First-principles data

With r²SCAN, we obtain for rhombohedral Hf<sub>2</sub>GaO [R3m] (at the lattice parameters of Ti<sub>2</sub>GaO) (remark: without LO-TO splitting) a highest zone-center phonon of 613 cm⁻¹.
Calculations on trigonal RbCdAlBr<sub>6</sub> [P312] with PET-OMAD-S (machine-learned potential) yield a shear modulus (Hill average) of 7.04 GPa, a Young's modulus (Hill average) of 18.38 GPa, an elastic constant C11 of 33.03 GPa, an elastic constant C12 of 16.92 GPa, an elastic constant C13 of 6.82 GPa and an elastic constant C33 of 21.28 GPa.
With r²SCAN, we obtain for tetragonal Mg<sub>4</sub>AuIn [I422] (remark: without LO-TO splitting) a highest zone-center phonon of 259 cm⁻¹.
With PBEsol, we obtain for tetragonal HfTa<sub>3</sub>Nb<sub>2</sub>Au<sub>2</sub> [I4mm] a formation energy of -0.13 eV per atom.
Calculations on β-sodium disulfide with PBEsol yield a lattice constant a of 4.456 Å, a lattice constant c of 10.04 Å, a density of 2.119 g/cm³, a mean distance to the nearest neighbour of 2.512 Å, a shortest distance from S to its first shell of neighbours of 2.158 Å and a longest distance from S to its first shell of neighbours of 2.158 Å. Experiment gives NaS (P63/mmc) a = 4.494, c = 10.228 Å (β, Li2O2 type, X-ray diffraction) and a density of 2.05 g/cm³ (β, Li2O2 type).
With r²SCAN, we obtain for trigonal VTa<sub>4</sub>NbC<sub>6</sub> [P3m1] a density of states within about 0.4 eV of the Fermi level of 0.352 states/eV per atom.
With SOGGA11-X, we obtain for rhombohedral Sr<sub>4</sub>GeSn [R-3m] a calculated smallest direct gap of 2.197 eV.
With PBEsol, we obtain for cubic Li<sub>3</sub>Ga [Fm-3m] (biaxially strained by -1.2% in the (110) plane) (remark: without LO-TO splitting) a highest zone-center phonon of 405 cm⁻¹.
With PET-MAD-S 1.6 (machine-learned potential), we obtain for orthorhombic Pd<sub>9</sub>AlIn<sub>2</sub> [Immm] (+2.4% biaxial strain parallel to (001), zero out-of-plane strain) (remark: without LO-TO splitting) a highest zone-center phonon of 211 cm⁻¹.
Calculations on Cs3RbAu2P2 [Pm] (-3% biaxial strain in the (001) plane) with PBEsol yield an energy relative to the unstrained cell of 3.594 meV/atom and a mean in-plane stress, positive in tension of -0.612 GPa.
Calculations on rhombohedral CaFeF<sub>6</sub> [R-3] with PBEsol yield a magnetic moment of 0.50 μB per atom.
Calculations on ReK$_{2}$RbO$_{4}$ [I$\bar{4}$, tetragonal] (5 GPa) with PBEsol yield a static dielectric constant of 6.8.
Calculations on tetragonal LiAgGa<sub>2</sub>Te<sub>4</sub> [I-4] with HSE06 yield a calculated smallest direct gap of 1.902 eV.
With HSE06, we obtain for cubic Cd<sub>4</sub>LaY [F-43m] a bulk modulus of 56 GPa.
With PBEsol, we obtain for monoclinic Ti<sub>4</sub>CN<sub>2</sub>O [P2/m] a formation energy of -1.90 eV per atom.
Calculations on SrZn3S4 [P4/mmm] with LC-ωPBE yield a calculated band gap of 5.42 eV.
With HSE06, we obtain for monoclinic RbKAgAs [P2<sub>1</sub>/m] a calculated band gap of 1.68 eV.
With PET-OMat-S (machine-learned potential), we obtain for SrBa3S4 [P4/mmm] (remark: without LO-TO splitting) a highest zone-center phonon of 242 cm⁻¹.
Calculations on orthorhombic Ga<sub>3</sub>NP<sub>2</sub> [Imm2] (biaxially strained by +1.6% in the (001) plane) with MS-PBEl yield an energy relative to the unstrained cell of 4.118 meV/atom and a mean in-plane stress, positive in tension of 2.221 GPa.
With PBEsol, we obtain for rhombohedral Be<sub>3</sub>CdSeTe<sub>3</sub> [R3m] (remark: doubtful) a mean electronic relative permittivity of 7.787 and a long-wavelength refractive index (mean over directions) of 2.791.
With r2SCAN+rVV10, we obtain for PtNiSe4 [P2/m] (on the lattice of PtNiS4) a density of states within about 0.2 eV of the Fermi level of 0.441 states/eV per atom.
Calculations on triclinic ZnTaVO<sub>6</sub> [P1] with HSE06 (remark: doubtful: the cell and its end members may not have kept one structure) yield an energy of mixing from ZnV2O6 and ZnTa2O6 in the C2 structure of 37.01 meV/atom.
With HLE17, we obtain for trigonal ZnGa<sub>2</sub>SnO<sub>6</sub> [P-3m1] an electron effective mass of 0.37 electron masses.
Calculations on rhombohedral Cu<sub>5</sub>Si (pentacopper silicide) [R32] with r²SCAN yield a density of states within about 0.2 eV of the Fermi level of 0.273 states/eV per atom.
With HSE06, we obtain for hexagonal Ca<sub>2</sub>Zn<sub>2</sub>GeSn [P-6m2] a calculated band gap of 0.00 eV.
With vdW-DF-C09, we obtain for Bi2In2S5O [P1] a calculated smallest direct gap of 1.564 eV.
With LDA, we obtain for CsH2I [Pmmn] (+0.8% biaxial strain in the (001) plane) a volume of 27.7 Å³ per atom.
With HSE06, we obtain for reidite (zirconium orthosilicate) [I4<sub>1</sub>/a] a volume of 9.8 Å³ per atom. Experiment gives ZrSiO4 (I41/a) a volume of 10.09 Å³/atom (diffraction).
With PBEsol, we obtain for L10 NiFe [P4/mmm] (+3% uniaxial strain parallel to [100]) (remark: doubtful) an energy relative to the unstrained cell of 8.552 meV/atom.
Calculations on rhombohedral LiFe<sub>2</sub>IO<sub>6</sub> [R3] with r²SCAN yield a lowest optical phonon at the zone centre (negative if imaginary) of 101.3 cm⁻¹.
Calculations on trigonal CrTiSiC<sub>3</sub> [P3m1] with r2SCAN+SOC yield a density of states within about 0.2 eV of the Fermi level of 0.195 states/eV per atom, a largest spin moment on one atom of 2.122 μB and a largest orbital moment on one atom, in size of 0.020 μB.
With r²SCAN, we obtain for monoclinic CdIn<sub>2</sub>Te<sub>2</sub>Se<sub>2</sub> [C2] an electron effective mass of 0.14 electron masses.